Rb2FeO4 (space group Cmcm), spins alternating (001) planes; AM05; magnetic moment: 0.0 μB per atom
Ni6CrY (space group P4/mmm); PBEsol; magnetic moment: 0.2 μB per atom
Al3ZnPt4Ce2 (space group P-4m2), with the lattice vectors of Ce2Pt4ZnSn3; PBEsol; magnetic moment: 0.2 μB per atom
CuAg2Co2 (space group I4mm); PBEsol; magnetic moment: 0.6 μB per atom
Mo2VS4Se2 (space group P3m1); optB88-vdW; magnetic moment: 0.1 μB per atom
VTe2 (space group P63mc), at 0.5 GPa; rev-vdW-DF2 (remark: doubtful); magnetic moment: 0.3 μB per atom
Pt2SnV2Se10 (space group Cm); rVV10; magnetic moment: 0.2 μB per atom
V2ZrSeS5 (space group Cm); HSE12; magnetic moment: 0.2 μB per atom
L12 Pt3V, at p = 1.5 GPa; r²SCAN; magnetic moment: 0.3 μB per atom; vs measured: Pt3V (Pm-3m) at ambient pressure: saturation moment per atom 0.025 μB (4.2 K, high-field magnetization to 150 kOe)
NbVSr2O6 (space group C2/m), ferromagnetic configuration; rev-vdW-DF2; magnetic moment: 0.1 μB per atom
ZrW2CrC4 (space group R3m); PBEsol; magnetic moment: 0.2 μB per atom
vanadium disulfide (VS2) (space group Pa-3), tetrahedral spin order; HSE06; magnetic moment: 0.0 μB per atom
AlCoRuZr (space group F-43m), with the lattice vectors of ZrRuCoGa; LDA; magnetic moment: 0.0 μB per atom
NiHfSr2O6 (space group P4/mmm), ε_biax = -1.5% in the (110) plane; r²SCAN; magnetic moment: 0.0 μB per atom
UAgSb2 (space group P4/nmm); r²SCAN; magnetic moment: 0.7 μB per atom
FeLa2Te (space group R-3m); PBEsol+SOC; magnetic moment: 0.3 μB per atom
Ir4Fe (space group C2/m), ε_biax = -3% in the (001) plane; HSE06; magnetic moment: 0.0 μB per atom
Fe5Ta4Ti (space group P4/mmm), ε_biax = +2.4% in the (001) plane; PBEsol (remark: doubtful); magnetic moment: 0.3 μB per atom
Rh3Mn2Ge (space group P-3m1), at p = 6 GPa; PBEsol; magnetic moment: 1.5 μB per atom
Ni2USi2 (space group P4/nmm); PBEsol+SOC; magnetic moment: 0.2 μB per atom
Ni3Pd2Co3 (space group P3m1); PBEsol; magnetic moment: 1.0 μB per atom
Ni4ZrSb (space group F-43m); SOGGA; magnetic moment: 0.2 μB per atom
BaCo2Pb2 (space group I4/mmm); PBEsol; magnetic moment: 0.2 μB per atom
WMnPbO6 (space group P312), up-down-up-down spin configuration; HSE06; magnetic moment: 0.0 μB per atom